Calculated properties

Within r2SCAN meta-GGA, monoclinic TaNb3As4Se4 (C2, No. 5) (at 5 GPa) is found to have a mean atomic volume of 18 A^3/atom.
tetragonal Cr5B3 (I4/mcm, No. 140) (+0.75% biaxial strain in the (001) plane) was studied in DFT (PBEsol), where its mean atomic volume equals 9 A^3/atom. When unstrained Cr5B3 (I4/mcm) is measured, the volume is 9.91 Å³/atom (diffraction).
Within SCAN, tetragonal FeCo2Al4 (I4/mmm, No. 139) (remark: doubtful: it includes the strain energy of another functional's geometry) is found to have a formation enthalpy of -0.4 eV/atom.
monoclinic Cd3Zn4Te7 (Cm, No. 8) was studied in SevenNet-l3i5 (machine-learned potential), where its mean atomic volume equals 32 A^3/atom.